First-principles data

With PBEsol, we obtain for BST 50/50 in Cm (+1% equibiaxial strain in (001)) (remark: without LO-TO splitting) a highest Γ-point phonon frequency of 725 cm⁻¹.
Calculations on Cd3GeIn2O8 in Cm with LDA yield a hole effective mass (harmonic mean over directions) of 3.639 m₀.
Calculations on Cu2FP in P-4m2 with PBEsol yield an E_form of -0.4 eV atom⁻¹.
Calculations on CoPdSi2 in P2_1 with PBEsol yield a min. Co–1NN distance of 2.351 angstrom and a longest Co bond length in the first coordination shell of 2.879 angstrom.
Calculations on Mn2P2S3Se3 in R3 (+1% biaxial strain in the (0001) plane) with LDA yield a maximum local spin moment of 4.045 μB. In the lab, unstrained MnPS1.5Se1.5 (alloy, layered rhombohedral, MnPSe3 type, R-3) shows an ordered moment of 4.37 μB (for Mn, 15 K, neutron magnetic PDF).
With PBEsol, we obtain for zinc-blende ZnO (under +5.4% shear between [001] and [110]) a lowest optical phonon frequency at Γ (imaginary shown as negative) of 381.1 cm⁻¹.
With PBE, we obtain for ordered GaP0.75Sb0.25 in Amm2 an incompressibility of 64 GPa.
Calculations on an ultrathin sheet of ordered MoS1.5Se0.5 with r2SCAN yield a cell parameter a of 3.216 angstrom, a unit cell dimension b of 5.566 angstrom, an average nearest-neighbor distance of 2.424 angstrom, a vertical height h between the lowest and highest atoms of 3.259 angstrom, a min. Mo–1NN distance of 2.397 angstrom and a longest Mo bond length in the first coordination shell of 2.532 angstrom.